First-principles data

crystal & symmetry & case & method & remark & mean atomic volume [Å3/atom] & experiment \\
\hline
AlScP$_{2}$ & #123 & - & r2SCAN meta-GGA & - & 17.7 & - \\
tetradymite-type Sb$_{2}$SeTe$_{2}$ & - & +3.6% strain applied along the [0001] axis & PET-MAD-S 1.6+D3(BJ) (machine-learned potential) & - & 31.8 & unstrained Sb2SeTe2 (R-3m): volume 30.32 Å³/atom (302 K, diffraction) \\
SrIBr & P4/nmm & at 1.5 GPa & PBE+D3(BJ) & - & 35.5 & - \\
NiAs-type MoN & P63/mmc & -1.6% biaxial strain in the (11-20) plane & DFT (PBEsol) & - & 9.6 & unstrained MoN (P63mc): volume 10.01 Å³/atom (diffraction) \\
sphalerite-type CdTe & - & - & MS2 & - & 34.2 & volume 34.01 Å³/atom (diffraction) \\
HfSi2O6 & C222 & at 12 GPa & DFT (PBE) & - & 15.1 & - \\
NiNaO$_{2}$ & #14 & under biaxial strain of +3% in the (001) plane & PET-OMat-S (machine-learned potential) & - & 10.6 & unstrained NiNaO2 (C2/m): volume 9.98 Å³/atom (diffraction) \\
ordered W$_{0.5}$Mo$_{0.5}$O$_{3}$ & #11 & under biaxial strain of +1% in the (001) plane & DFT-LDA & - & 13.7 & - \\
Y3Sc2BN6 & Cm & - & r2SCAN meta-GGA & - & 13.1 & - \\
HfZr & Cmmm & at 4.5 GPa & RPBE & - & 22.2 & - \\
CrMoN2 & P-3m1 & P-3m1 order with 62% unlike pairs & MACE-MPA-0 (machine-learned potential) & doubtful: the cells may differ in a second way, such as a distortion that only some of them made, so their differences needn't come from the stated change & 9.2 & - \\
ordered Ga$_{0.4}$Al$_{0.6}$Sb & #119 & P = 6 GPa & r2SCAN meta-GGA & - & 26.8 & - \\
stage-1 LiC$_{6}$ & - & under biaxial strain of +3% in the (0001) plane & WC & - & 9.3 & - \\
AgCuAl3 & P3m1 & -1.6% biaxial strain in the (0001) plane & PET-OMat-S (machine-learned potential) & - & 16.2 & - \\
MgZn5O6 & Cm & -1% uniaxial strain along [100] & DFT (PBEsol) & - & 11.8 & - \\
LuScO$_{3}$ & #156 & under biaxial strain of +1.6% in the (0001) plane & DFT (PBEsol) & - & 11.7 & - \\
TaScCl$_{8}$ & #3 & under biaxial strain of +2% in the (001) plane & PET-OMat-S+D3(BJ) (machine-learned potential) & - & 27.3 & - \\
NiPdCoFe$_{3}$ & #38 & +0.75% strain applied along the [001] axis & DFT (PBEsol) & - & 11.6 & - \\
WMo6C7 & P-6m2 & +0.8% biaxial strain in the (11-20) plane & r2SCAN meta-GGA & - & 10.5 & - \\
AlGaInP$_{3}$ & #156 & - & RPBE & - & 23.2 & - \\
face-centered cubic Co & - & spin-unpolarized & DFT-LDA & - & 9.6 & Co (Fm-3m): volume 11.17 Å³/atom (diffraction) \\
Sn$_{3}$S$_{2}$Se & #164 & - & PET-OMAD-S (machine-learned potential) & - & 24.5 & - \\
Mg$_{2}$Hg$_{2}$S$_{3}$Se & #156 & - & PET-OMat-S (machine-learned potential) & - & 25.9 & - \\
MnCu4In & P63mc & - & DFT (PBE) & - & 14.2 & - \\